First-principles data

Task: estimate the DFT (r2SCAN) result for Hf4 N3 (R3m).
Answer: formation energy per atom -1.64 eV atom⁻¹

Task: estimate the DFT (r2SCAN) result for hexagonal YPdAl.
Answer: ω_p 3.89 eV, Fermi velocity v_F (rms) 4.15 ×10⁵ m/s, product of electrical resistivity ρ and carrier mean free path λ 14.5 ×10⁻¹⁶ Ω m², ω_p,min 3.07 eV, Drude plasma energy (maximum over directions) 5.15 eV and resistivity scaling figure of merit ρλ for the best axis 8.52 ×10⁻¹⁶ Ω m²

Q: What does DFT (r2SCAN) give for Ga1 Ni2 V1 (I4/mmm)?
A: The shortest Ni–Ga distance is 2.50 Å and the shortest Ni–V distance is 2.50 Å.

Task: estimate the r2SCAN+rVV10 result for chromium disulfide (CrS2) (R3m).
Answer: shortest Cr–S distance 2.31 Å

In the lab, Cr2Se3 (R-3) shows a Curie-Weiss temperature of -158.6 K (from the magnetic susceptibility, on a polycrystal). In the lab, Cr2Se3 (phase not stated) shows a Curie temperature of 200 K (monolayer, film, approximate, weak ferromagnetism, MBE-grown, XMCD).
Q: What does r2SCAN+rVV10 give for chromium(III) selenide (Cr2Se3) (R-3m)?
A: The magnetic Curie temperature is 376 K, the mean-field transition temperature T_MF is 534 K, the Weiss temperature θ_W is 534 K, the magnon bandwidth is 122 meV, the spin-wave stiffness is 182 meV Å² and the exchange stiffness constant A_ex is 4.3 pJ/m.

Q: What does r2SCAN+U shifted to the HSE06 gap give for PbIn2CrF8 (P-1)?
A: The long-wavelength index of refraction is 1.74, the ion-clamped dielectric constant is 3.03, the index of refraction at 589 nm is 1.78, the double refraction at long wavelengths is 0.164, the birefringence Δn at 589 nm is 0.200 and the ν_d is 23.

Q: What does DFT (r2SCAN) give for Al15 Au3 Cu2 La5 (I4mm)?
A: The ω_p is 3.92 eV, the Fermi velocity v_F (rms) is 6.96 ×10⁵ m/s, the product of electrical resistivity ρ and carrier mean free path λ is 23.8 ×10⁻¹⁶ Ω m², the ω_p,min is 3.36 eV, the Drude plasma energy (maximum over directions) is 4.17 eV and the resistivity scaling figure of merit ρλ for the best axis is 21.1 ×10⁻¹⁶ Ω m².

Q: What does DFT (r2SCAN) give for Ag5 Se6 Sn1 (C2/m)?
A: The EFG tensor eigenvalue V_zz for Sn is 6.69 ×10²¹ V/m² and the quadrupole asymmetry parameter for tin is 0.05.

Q: What does r2SCAN+U give for Mg(VO)2(PO4)2·4H2O (I4/m)?
A: The B/G is 2.42, the longitudinal sound velocity is 6.81 km s⁻¹, the sound velocity v_T (shear mode) is 3.52 km s⁻¹, the mean sound velocity v_m is 3.94 km s⁻¹, the Debye characteristic temperature is 549 K and the κ_ph,min is 1.7 W/m·K.

Task: estimate the r2SCAN+rVV10 result for Tl3InGa2I6 (C2/m).
Answer: average Bader volume per Tl atom 33.5 Å³, average Bader volume per In atom 31.1 Å³, average Bader volume per Ga atom 25.2 Å³ and average Bader volume per I atom 48.0 Å³

Q: What does r2SCAN+rVV10 give for Rh2Te2IBr (Cm)?
A: The hole density-of-states effective mass is 1.1 mₑ, the valence-band effective DOS at room temperature is 3e+19 cm⁻³ and the ΔE(VB1–VB2) is 0.33 eV.

Q: What does DFT (r2SCAN) give for Mg6AuGa2 (P-62m)?
A: The rigidity modulus is 30.0 GPa, the Young's modulus is 76.2 GPa, the Poisson's ratio σ is 0.27, the calculated density is 4.55 g/cc, the bulk modulus is 53.9 GPa and the universal anisotropic index is 0.47.

Q: What does DFT (r2SCAN) give for Cu2 Dy2 In1 (P4/mbm)?
A: The size of the In NMR quadrupolar coupling C_Q is 185 MHz and the highest In NQR frequency is 30.8 MHz.

Task: estimate the DFT (r2SCAN) result for Rh2S3 (Pbcn).
Answer: pressure derivative of the band gap 9.2 meV/GPa, calculated dE_g/d ln V -1.48 eV, calculated volume deformation potential of the minimum direct band gap -1.48 eV and bulk modulus 161 GPa

Q: What does DFT (r2SCAN) give for Rh2Pt3Cu3 (Immm)?
A: The Rh 4d electron count per atom (filled states) is 8.2, the rhodium 4d band centre (filled states only, Fermi level at zero) is -2.81 eV, the Pt 5d electron count per atom (filled states) is 9.0, the platinum 5d band centre (filled states only, Fermi level at zero) is -3.33 eV, the Cu 3d electron count per atom (filled states) is 9.7 and the copper 3d band centre (filled states only, Fermi level at zero) is -2.49 eV.

Task: estimate the r2SCAN+rVV10 shifted to the HSE06 gap result for Tl2Sc2UTe6 (C2/m).
Answer: long-wavelength index of refraction 3.05, ion-clamped dielectric constant 9.31, index of refraction at 589 nm 3.57, double refraction at long wavelengths 0.137, birefringence Δn at 589 nm 0.355 and absorption threshold for vertical transitions at α = 1 μm⁻¹ 1.40 eV